DFT results

Task: estimate the LDA result for rhombohedral BiSbSe3 (R3m, No. 160).
Answer: bulk modulus B_0 47 GPa

Q: What does PBE+D3(BJ) give for coesite (SiO2)?
A: The computed direct band gap is 5.928 eV.
In the lab, SiO2 (P42/mnm) shows an optical gap of 8.75 eV (single crystal, 290 K, optical absorption threshold).

Task: estimate the PBE0 result for orthorhombic IF3 (Cmc21, No. 36).
Answer: computed E_gap 4.1 eV

Q: What does r²SCAN give for trigonal WTaSi2C4 (P3m1, No. 156) (-2.4% biaxial strain in the (0001) plane)?
A: The unit cell dimension a is 3.092 angstrom, the unit-cell edge length c is 11.14 angstrom, the mass density is 8.444 g/cm^3, the average nearest-neighbor distance is 1.930 angstrom, the minimum distance from Ta to its nearest neighbors is 2.040 angstrom and the distance from tantalum to the furthest atom in its first coordination sphere is 2.160 angstrom.

Task: estimate the HSE result for orthorhombic Sn2GeSiO8 (Cmm2, No. 35).
Answer: computed direct band gap 3.586 eV

Task: estimate the r2SCAN+D3(BJ) result for monoclinic Sb2Te3 (C2/c, No. 15).
Answer: shortest Sb nearest-neighbor distance 2.895 angstrom

Q: What does LDA give for monoclinic MoTi (C2/m, No. 12) (+0.75% uniaxial strain along [001])?
A: The distance from titanium to the furthest atom in its first coordination sphere is 3.343 angstrom and the strain averaged over the two transverse directions is -0.222 %.

Q: What does r²SCAN give for orthorhombic Zn3HgSe2Te2 (Pmm2, No. 25) (+0.5% biaxial strain in the (001) plane)?
A: The unit cell dimension a is 4.256 angstrom, the unit cell dimension b is 4.275 angstrom, the unit-cell edge length c is 12.00 angstrom, the mass density is 6.161 g/cm^3, the average nearest-neighbor distance is 2.558 angstrom and the minimum distance from Hg to its nearest neighbors is 2.684 angstrom.

Task: estimate the GFN1-xTB (tight binding) result for monoclinic Ga6P5As (Cm, No. 8).
Answer: Hill shear modulus 37.79 GPa, VRH Young's modulus 95.41 GPa, VRH Poisson's ratio 0.262, empirically estimated Vickers hardness 5.706 GPa, polycrystalline longitudinal sound velocity 5.451 km/s and speed of sound (shear waves, polycrystal) 3.094 km/s

Q: What does PBE+U give for monoclinic MnLiO2 (P2/c, No. 13) (at 4 GPa)?
A: The net magnetic moment μ is 0.0 μB per atom.

Q: What does r²SCAN give for trigonal SnTaZrSe6 (P3m1, No. 156) (at 4 GPa)?
A: The density of electronic states g(E) within roughly 0.2 eV on either side of the Fermi level is 0.264 states/eV per atom.

Task: estimate the LDA result for tetragonal ZnCr6GeC2 (P4/mmm, No. 123).
Answer: mean atomic volume 11 Å³ per atom

Task: estimate the GGA-PBE result for NbAl5 (P6322).
Answer: bulk modulus B_0 105 GPa

Q: What does rSCAN give for orthorhombic Pt2CoFe (Cmmm, No. 65)?
A: The density of electronic states g(E) within roughly 0.2 eV on either side of the Fermi level is 0.639 states/eV per atom, the mean magnitude of the group velocity on the Fermi surface is 4.439 10⁵ m/s, the spin polarisation in the vicinity of the Fermi level is -56.07 % and the highest spin magnetic moment among all atomic sites is 3.304 μ_B.

Q: What does r²SCAN give for trigonal CuNiIr (P3m1, No. 156) (remark: doubtful: it includes the strain energy of another functional's geometry)?
A: The heat of formation is 0.1 eV per atom.

Q: What does SevenNet-0 (machine-learned potential) give for hexagonal NaK5Te3 (P-62m, No. 189)?
A: The elastic constant C44 is 4.55 GPa.

Task: estimate the GGA-PBEsol result for Sr2TiRuO6 (I4/m).
Answer: net magnetic moment μ 0.0 μB per atom

Q: What does PBE+D3(BJ) give for rhombohedral SbI3 (R-3)?
A: The static dielectric constant κ is 16.
In experiments on SbI3 (R-3), the static permittivity is 9.1 (at 3.75e8 Hz).

Q: What does LDA give for orthorhombic NiPtCoCu (Pmmm, No. 47) (-1.5% biaxial strain in the (100) plane)?
A: The unit cell dimension a is 3.627 angstrom, the unit cell dimension b is 3.538 angstrom, the unit-cell edge length c is 3.560 angstrom, the mass density is 13.67 g/cm^3, the average nearest-neighbor distance is 2.510 angstrom and the minimum distance from Ni to its nearest neighbors is 2.510 angstrom.

Q: What does PBE0 give for cubic PtTiSi (F-43m, No. 216) (-2.4% biaxial strain in the (001) plane)?
A: The computed E_gap is 2.2 eV.

Task: estimate the MACE-MPA-0 (machine-learned potential) result for trigonal ordered Mg0.375Cd0.625 (P3m1, No. 156) (-1.5% uniaxial strain along [1-100]).
Answer: mean atomic volume 22 Å³ per atom

Task: estimate the GGA-PBE result for hexagonal Ta5N6 (P63/mcm, No. 193) (-0.5% uniaxial strain along [11-20]).
Answer: E_strain 0.405 meV atom⁻¹ and applied uniaxial stress (σ > 0 for tension) -2.195 GPa

Q: What does r²SCAN give for tetragonal SnFeCu2S4 (I-42m, No. 121) (+4.5% uniaxial strain along [110])?
A: The highest spin magnetic moment among all atomic sites is 3.354 μ_B.

Task: estimate the GGA-PBE result for V9Ga10Al2 (C2/m).
Answer: net magnetic moment μ 0.0 μB per atom